Calculated properties

compound, space group, system, method, remark, result, observed
NbRh3, #221, -, DFT (PBEsol), -, ΔH_f -0.5 eV atom⁻¹, -
8H-SiC, P63mc, +1.6% biaxial strain in the (0001) plane, Tersoff (force field), -, energy difference ΔE with respect to the unstrained lattice 9.003 meV atom⁻¹; avg. in-plane stress (+ = tension) 8.935 GPa, -
CsCl-type RuSi, Pm-3m, -, DFT (r2SCAN), without LO-TO splitting, top zone-centre optical mode 232 cm^-1, -
ZrC, #216, in the unit cell of SnC, DFT-LDA, -, arithmetic mean of the Voigt and Reuss shear moduli 33.95 GPa; Young's modulus (Voigt–Reuss–Hill average) 94.95 GPa; stiffness matrix element C11 180.1 GPa; stiffness matrix element C12 143.7 GPa; stiffness matrix element C44 51.40 GPa, "unstrained ZrC (Fm-3m): shear modulus 172 GPa (single crystal, 298 K); unstrained ZrC (cubic, Fm-3m): Young's modulus 410 GPa"
wurtzite MgS, -, -, PET-OMAD-S (machine-learned potential), -, K_0 55 GPa, "MgS (Fm-3m): bulk modulus 78.9 GPa (powder, high-pressure equation of state)"
Eu2SmPt7Sb4, #12, -, PBE+U, -, lattice parameter a 16.37 Å; b 4.328 Å; lattice constant c 10.58 Å; interaxial angle β in the conventional cell 125.0 °, -
AlB3N4, #25, -, HSE06@PBE, -, theoretical bandgap 3.9 eV, -
ZnIn2P2I2, R3m, -, DFT (r2SCAN), doubtful: it includes the strain energy of another functional's geometry, ΔH_f -0.3 eV atom⁻¹, -
Ga2Al4PAs5, #8, -, MACE-MPA-0 (machine-learned potential), -, ΔH_f -0.5 eV atom⁻¹, -
Au2CuSn, #216, P = 1.5 GPa, DFT (PBEsol), -, average volume per atom 17 Å3/atom, -
HfZr2O6, #139, P = 3 GPa, DFT (PBE), -, volumetric strain -1.210 %, -
ZnGa2S2Se2, #5, -, DFT (PBEsol), -, hole conductivity effective mass (directional harmonic mean) 0.326 m₀, -
BiAlO3, R3m, -3% biaxial strain in the (0001) plane, GLLB-SC, -, hole conductivity effective mass (directional harmonic mean) 1.158 m₀, -
ordered Cd0.6Zn0.4S0.6Se0.4, #8, +0.75% strain applied along the [001] axis, DFT (r2SCAN), -, m_e* 0.14 m₀, -
AgBa3N, #194, -, PET-OMat-S (machine-learned potential), -, ΔH_f -0.3 eV atom⁻¹, -
Mg2Cu, #70, -, DFT (PBEsol), -, average volume per atom 18 Å3/atom, volume 18.22 Å³/atom (diffraction)
ordered CoGe0.4Si0.6, #12, "(001) biaxial strain, ε = -1.5%", DFT (PBEsol), -, total magnetic moment per atom 0.2 μB/atom, -
In4PAs3, Pmm2, -, DFT (PBE), -, wavenumber of the lowest-lying optical phonon at the Brillouin zone centre (negative if imaginary) 47.31 cm^-1, -
BiSbSe3, -, nanosheet, MACE-MPA-0 (machine-learned potential), -, wavenumber of the lowest-lying optical phonon at the Brillouin zone centre (negative if imaginary) 42.89 cm^-1, -
ordered In0.25Ga0.25Al0.5As0.5Sb0.5, #6, -, DFT (PBE), -, average volume per atom 28 Å3/atom, -
D03 Cu3Al, Fm-3m, at 12 GPa, MACE-MPA-0 (machine-learned potential), -, average volume per atom 12 Å3/atom, -
w-BN, -, -, hybrid DFT (HSE06), -, theoretical bandgap 6.6 eV, "BN (hexagonal, P63/mmc): band gap 6.0 eV (direct)"
TaNbO5, #26, -, DFT (PBEsol), -, m_e* 0.72 m₀, -
BaCaF4, R-3m, +1.5% biaxial strain in the (11-20) plane, DFT (PBEsol), -, m_e* 0.50 m₀, -
Ta3W4Ag, #6, -, SevenNet-0 (machine-learned potential), -, ΔH_f 0.0 eV atom⁻¹, -
Na2LiSbO4, #187, -, SevenNet-l3i5 (machine-learned potential), -, average volume per atom 13 Å3/atom, -
AlB2N2P, #8, -, DFT-LDA, -, m_e* 0.42 m₀, -
cubic HfO2, #225, -, DFT (PBE), -, K_0 246 GPa, "HfO2 (PbCl2 type, Pnma): bulk modulus 340 GPa"
CuInSe2, P-4m2, at 2 GPa, r²SCAN+D4, -, average volume per atom 24 Å3/atom, CuInSe2 (I-42d) at ambient pressure: volume 24.26 Å³/atom (diffraction)
ordered Sc0.8In0.2N, #87, "(001) biaxial strain, ε = +1%", DFT (r2SCAN), -, average volume per atom 12 Å3/atom, -
Pb3ZnTaP4, #215, P = 8 GPa, DFT (PBE), -, theoretical bandgap 0.0 eV, -
KMgSb, #129, -4.5% biaxial (110) strain at constant perpendicular cell length, DFT (PBE), -, hole conductivity effective mass (directional harmonic mean) 0.501 m₀; energy difference ΔE with respect to the unstrained lattice 26.04 meV atom⁻¹; avg. in-plane stress (+ = tension) -3.217 GPa, -